[GGA-PBEsol] VSb [Cmcm]: mass per unit volume = 7.23 g/cm3, DOS at EF = 0.41 per eV per atom
[HSE] KHgSb [P63/mmc]: calculated Eg = 0.0 eV [measured: band gap 0.2 eV (roughly, an indirect gap, at 10 K, by angle-resolved photoemission, on a single crystal)]
[r²SCAN] NaCaAlF₆ [P-6c2]: energy relative to competing phases = 39 meV per atom
[r2SCAN+U] CdFeF₆ [C2]: E_form = -2.2 eV per atom
[r²SCAN] ZrMnIr2 [Pmmm]: net magnetic moment μ = 0.0 μB per atom
[r²SCAN] UFe₂Si₂ [I4/mmm]: net magnetic moment μ = 0.4 μB per atom
[DD-r2SCANH with spin-orbit coupling] CsK₂As₇ [R3]: calculated Eg = 2.8 eV
[GGA-PBE] NaGd₂F₇ [Immm]: atomic volume = 13 Å³/atom
[r2SCAN+rVV10] CoSbS3 [Pnma]: O₂ uptake by weight in the first reaction step = 2.9 %
[r2SCAN+rVV10] Cd₃SbI₃ [Amm2]: mass per unit volume = 4.96 g/cm3, energy relative to competing phases = 40 meV per atom, E_coh = 2.04 eV per atom
[r2SCAN+U+rVV10] B1 RbF: mass per unit volume = 3.98 g/cm3 [measured: density 3.86 g/cm³ (halite type)]
[GGA-PBE] Rh2Be15Ga2 [P-6m2]: E_form = -0.2 eV per atom
[DD-r2SCANH with spin-orbit coupling] SrAlF₅ [P2₁2₁2₁]: DD-r²SCANH direct–fundamental gap difference Eg,dir − Eg = 0.00 eV
[GGA-PBE] NaSbF₆ [R-3]: rigidity modulus = 6.4 GPa, Young modulus = 14 GPa
[r2SCAN+rVV10] Ca₃MnO₄ [Cmc2₁]: E_form = -2.9 eV per atom
[r²SCAN] K₉Rh₂O₉ [P1]: E_form = -1.3 eV per atom
[r²SCAN] ZrPdZn₂ [Cmcm]: net magnetic moment μ = 0.0 μB per atom
[optB86b-vdW] K₄PdS₃ [Immm]: E_form = -0.9 eV per atom
[an optimally tuned hybrid (PBE-based)] LiBO₂ [Pca2₁]: calculated band gap indirectness (E_dir − Eg) from the optimally tuned hybrid = 0.31 eV, tuned amount of Fock exchange in the short range = 36.9 %, Wannier spread Ω of the orbital used for tuning = 0.78 Å²
[r2SCAN+rVV10] Rb₅Pd₂Cl₉ [I4/mmm]: atomic volume = 29 Å³/atom
[r2SCAN+rVV10] Fr₂TlBr₅ [P4/mmm]: E_form = -1.3 eV per atom
[r2SCAN+rVV10] Ba3GeO [Pnma]: net magnetic moment μ = 0.0 μB per atom
[GGA-PBE] La₂RuI₂ [P-3m1]: atomic volume = 38 Å³/atom
[GGA-PBE] LiCu₃HfS₄ [P-43m]: E_form = -0.8 eV per atom